Formula	Symmetry	System	Theory	Mean atomic volume [Å3/atom]	measured
ordered Cd0.75Hg0.25S0.5Se0.5	R3m	-	r2SCANh	27.1	-
SnTi3O8	Immm	-	HSE06 hybrid DFT	10.7	-
Sr2CdI6	P-31m	at 1.5 GPa	rVV10	39.3	-
SrNd3N	Pm-3m	-	DFT (PBEsol)	26.2	-
Sr2AuN	R-3m	-	MACE-MPA-0 (machine-learned potential)	24.9	Sr2AuN (Cmcm): volume = 23.61 Å³/atom (diffraction)
ordered HgBe2S1.5Se1.5	P3m1	-	DFT-LDA	18.5	-
PbIn4Ge3Te4	Cm	-	rVV10	34.5	-
Nb2YLaO8	I-4	-	HSE06 hybrid DFT	13.2	-